DFT results

We ran MGGAC on tetragonal AsBaRb (P4/nmm, #129) (remark: doubtful) and found that its hole effective mass (harmonic mean over directions) is 1.974 mₑ. We ran MACE-MPA-0 (machine-learned potential) on monoclinic LuS4Ta (P2/c, #13) and found that its isotropic shear modulus μ (Hill approximation) is 17.15 GPa, its Hill-averaged Young's modulus is 47.52 GPa, its Poisson's ratio (Voigt–Reuss–Hill average) is 0.385, its polycrystalline P-wave velocity is 3.820 km/s, its S-wave velocity of the polycrystalline material is 1.651 km/s and its Debye temperature (elastic) is 200.3 K. We ran N12-SX on cubic FeSi (Pm-3m, #221) and found that its cell volume per atom is 10 Å^3/atom. We ran PBEsol+DMFT on hcp Fe (P6_3/mmc, #194) and found that its largest screened d-shell local moment in the paramagnetic phase is 0.316 μB, its largest instantaneous d-shell magnetic moment is 1.854 μB and its ratio of the quasiparticle effective mass to the band mass is 1.545. We ran HSE06 hybrid DFT on tetragonal AgHf2Pd3 (P4mm, #99) (+1% uniaxial strain along [001]) and found that its calculated band-gap energy is 0.0 eV. When tetragonal C3N3NbTi5 (P4mm, #99) is calculated with DFT (PBEsol), the cell volume per atom is 10 Å^3/atom. We ran r2SCAN meta-GGA on monoclinic Fe2Nb9Ru (C2/m, #12) (-1% biaxial strain in the (001) plane) and found that its calculated band-gap energy is 0.0 eV. We ran DFT-LDA on rhombohedral N2O2Pt (R-3m, #166) (+3% biaxial strain in the (0001) plane) (remark: doubtful: it relaxed to a cell whose proportions differ from the given one's by over 8%) and found that its cell volume per atom is 13 Å^3/atom. When YScAg4 (C2/m) (+1.5% biaxial strain in the (010) plane, other dimensions held) is calculated with r2SCAN meta-GGA, the density of states N(E) averaged over approximately E_F ± 0.2 eV is 0.394 states/eV per atom, the E_strained − E_unstrained is 5.423 meV/atom and the mean in-plane stress (negative in compression) is 2.797 GPa. We ran DFT (PBEsol) on orthorhombic C2CoLu (Amm2, #38) (+2.25% shear strain between [001] and [010]) and found that its density of states N(E) averaged over approximately E_F ± 0.2 eV is 0.398 states/eV per atom, its E_strained − E_unstrained is 2.618 meV/atom and its shear component of the stress tensor is 3.386 GPa. We ran WC on tetragonal ordered Sc0.25Ga0.25Al0.5N (P-42m, #111) (-3% uniaxial strain along [001]) and found that its cell volume per atom is 12 Å^3/atom. We ran PET-OMat-S (machine-learned potential) on hexagonal GaNiSc (P6_3/mmc, #194) and found that its cell volume per atom is 16 Å^3/atom. We ran MACE-MPA-0 (machine-learned potential) on Co5Al4Pb (P4/mmm) (remark: without LO-TO splitting) and found that its highest Γ-point phonon frequency is 349 cm-1. When orthorhombic ClO2PbSb (Cmcm, #63) is calculated with rSCAN (remark: doubtful: it includes the strain energy of another functional's geometry), the ΔE_f is -1.5 eV/atom. As measured, unstrained Ag2O4SiZn (Pc) has a volume of 12.98 Å³/atom (diffraction). When monoclinic Ag2O4SiZn (Pc, #7) (+0.5% uniaxial strain along [001]) is calculated with HSE12, the cell volume per atom is 13 Å^3/atom. We ran PET-MAD-S 1.6 (machine-learned potential) on monoclinic MgO4Sr (C2, #5) and found that its cell volume per atom is 12 Å^3/atom. When GaAlB2N4 (R3m) (+1% biaxial strain in the (0001) plane, other dimensions held) is calculated with r2SCAN meta-GGA, the mean nearest-neighbour (NN) spacing is 1.669 Å, the shortest Ga–X distance (X in the first shell) is 1.870 Å and the first-shell Ga bond distance (max.) is 1.938 Å. We ran HSE06 hybrid DFT on Ti2CGe MAX phase (P63/mmc) (+1.5% biaxial strain in the (10-10) plane) and found that its cell volume per atom is 13 Å^3/atom. When orthorhombic ordered Ba0.5Ca0.5IrGe3 (Amm2, #38) (at 12 GPa) is calculated with HSE06 hybrid DFT, the cell volume per atom is 18 Å^3/atom. When tetragonal GePd3 (I4/mcm, #140) is calculated with WC, the density of states N(E) averaged over approximately E_F ± 0.4 eV is 0.356 states/eV per atom. When hexagonal InKO2 (P6_3/mmc, #194) (-1% biaxial strain in the (11-20) plane) is calculated with r2SCAN meta-GGA, the ε_⊥ (normal to the (11-20) plane) is 0.664 %. We ran SevenNet-l3i5 (machine-learned potential) on rhombohedral Ir4Ru (R-3m, #166) and found that its softest optical mode frequency at q = 0 (negative if unstable) is 57.64 cm-1. We ran r2SCAN meta-GGA on tetragonal Mg2ScY3 (P4/mmm, #123) (-1.5% uniaxial strain along [100]) and found that its density of states N(E) averaged over approximately E_F ± 0.2 eV is 1.314 states/eV per atom, its E_strained − E_unstrained is 0.539 meV/atom and its axial stress under uniaxial loading (tensile positive) is -0.533 GPa. We ran DFT (PBEsol) on trigonal Mo4W5 (P-3m1, #164) (+1.5% shear strain between [1-100] and [0001]) (remark: without LO-TO splitting) and found that its highest Γ-point phonon frequency is 256 cm-1.